Simulation summary

We ran r²SCAN on ZrTaSb (Pnma) and found that its volume is 21 Å³ per atom.
When Hg4TeSe2S (I-42m) is calculated with r²SCAN, the volume is 30 Å³ per atom.
When PbFCl-type BaBrF is calculated with HSE, the volume is 26 Å³ per atom. When BaBrF (P4/nmm) is measured, the volume is 25.20 Å³/atom (diffraction).
When YBiSe2 (R-3m) is calculated with r2SCAN+rVV10, the volume is 31 Å³ per atom.
When InSb4Te7 (P-3m1) is calculated with r2SCAN+rVV10, the volume is 32 Å³ per atom.
When La2Ni5B4 (C2/m) is calculated with r²SCAN, the volume is 13 Å³ per atom. In the lab, it shows a volume of 13.41 Å³/atom (diffraction).
When MgSbF5 (P-1) is calculated with r2SCAN+rVV10, the volume is 14 Å³ per atom.
We ran HSE on B1 CaPo and found that its volume is 35 Å³ per atom.
When Ba4HfTi3O12 (I4mm) is calculated with HSE, the volume is 13 Å³ per atom.
We ran r2SCAN+rVV10 on BaPtBi (P-6m2) and found that its volume is 31 Å³ per atom.
When NbO2F (Cc) is calculated with r²SCAN, the volume is 15 Å³ per atom.
When hexagonal CdTe is calculated with r2SCAN+rVV10, the volume is 35 Å³ per atom. Measurements on CdTe (F-43m) find a volume of 34.01 Å³/atom (diffraction).